DFT results

TaSi (space group P63/mmc, no. 194) (at 3 GPa) was studied in DFT (PBE), where its density of states within about 0.2 eV of the Fermi level equals 0.820 states/eV per atom. Within RPBE+D3, wurtzite CdS is found to have a calculated smallest direct gap of 1.349 eV. When it is measured, the band gap is 2.5 eV (wurtzite, bulk). Within revTPSS, NiAs-type ZrTe is found to have a formation energy of -0.97 eV/atom. wurtzite AlP (space group P63mc) was studied in MACE-MPA-0 (machine-learned potential), where its shear modulus (Hill average) equals 43.04 GPa, its Young's modulus (Hill average) equals 111.7 GPa, its elastic constant C11 equals 152.6 GPa, its elastic constant C12 equals 69.28 GPa, its elastic constant C13 equals 50.73 GPa and its elastic constant C33 equals 180.5 GPa. Within DFT (PBE), Be (space group P42/mnm) (remark: doubtful: it includes the strain energy of another functional's geometry) is found to have an energy relative to the hcp structure of 52.75 meV/atom. 4H-SiC (space group P63mc) was studied in DFT (LDA), where its volume equals 10.1 Å³/atom. Experiment gives SiC (27-layer polytype, R3m) a volume of 10.34 Å³/atom (diffraction). InBAl2N4 (space group Pmm2, no. 25) was studied in DFT (PBE), where its volume equals 10.9 Å³/atom. Within RPBE, η-Hf3N2 (+2% uniaxial strain along [0001], other dimensions held) is found to have a density of states within about 0.2 eV of the Fermi level of 0.308 states/eV per atom, an energy relative to the unstrained cell of 6.859 meV/atom and a uniaxial stress, positive in tension of 7.300 GPa. Within DFT (r2SCAN), Ca2ScNbO6 (space group P4/mmm) is found to have a volume of 12.9 Å³/atom. Within PET-OMAD-S (machine-learned potential), Mg7SeTe6 (space group R-3m, no. 166) is found to have a formation energy of -0.88 eV/atom. HgCdS2 (space group P3m1) was studied in PBE+D3(BJ), where its volume equals 25.6 Å³/atom. An atomically thin sheet of CdBr2 was studied in DFT (LDA), where its electron effective mass equals 0.43 m_e.